Computed values

terbium zinc telluride (Tb₅ZnTe₄) (space group #87) by r2SCAN+rVV10 (remark: 4f levels left out) → calculated band gap 0.00 eV
Nd2Mo4O15 (space group P-1) by HSE06 (remark: 4f levels left out) → calculated band gap 4.79 eV
barium indium oxide (Ba₆In₂O) (space group #14) by r2SCAN → calculated band gap 0.00 eV
beta-Mg₂O₇P₂ by HSE06 → calculated band gap 7.49 eV
calcium tungsten oxide (Ca₃WO₆) (space group #148) by HSE06 → calculated band gap 4.96 eV [measured: Ca3WO6 (P21/c): band gap 3.6 eV (powder, diffuse reflectance)]
magnesium gallium nitride (Mg₃GaN) (space group #221) by r2SCAN → calculated band gap 0.00 eV
Pb4SiS6 (space group Cc) by DD-r2SCANH with spin-orbit coupling → calculated band gap 2.06 eV
La2Zr2O5Se2 (space group I4/mmm) by DD-RSH-CAM with spin-orbit coupling → calculated band gap 3.09 eV